formula; symmetry; system; functional; bulk modulus [GPa]; observed
rhombohedral MgPbSe₂; R3̄m, #166; in the PbCdSe₂ lattice; GGA-PBEsol; 50; -
orthorhombic AlB₂P₃; Imm2, #44; -; GGA-PBEsol; 131; -
rhombohedral tetraaluminium tricarbide; -; -; GGA-PBEsol; 165; bulk modulus 233 GPa
tetragonal B₂AsN; P4̄m2, #115; -; PET-OMAD-S (machine-learned potential); 196; -
tetragonal hafnium(II) hydride; -; -; GGA-PBEsol; 155; -
L12 Pd₃Ti; -; -; PET-OMAD-S (machine-learned potential); 189; -
MgCdS2; P3m1; -; PET-OMAD-S (machine-learned potential); 57; -
zinc-blende boron monophosphide; -; -0.75% biaxial strain parallel to (110); GGA-PBEsol; 178; unstrained BP (F-43m): bulk modulus 175 GPa (polycrystal, 298 K)
Hf2CN; P4/mmm; -; PET-OMAD-S (machine-learned potential); 246; -
fcc iridium; -; -; GGA-PBE; 350; bulk modulus 339 GPa (fcc, high-pressure powder XRD)
tetragonal Al₂AgCuS₄; I4̄, #82; -; PET-OMAD-S (machine-learned potential); 80; -
rutile tin(IV) oxide; P4₂/mnm, #136; +2.25% biaxial strain parallel to (001); GGA-PBEsol; 160; unstrained SnO2 (cassiterite, P42/mnm): bulk modulus 200 GPa (isothermal)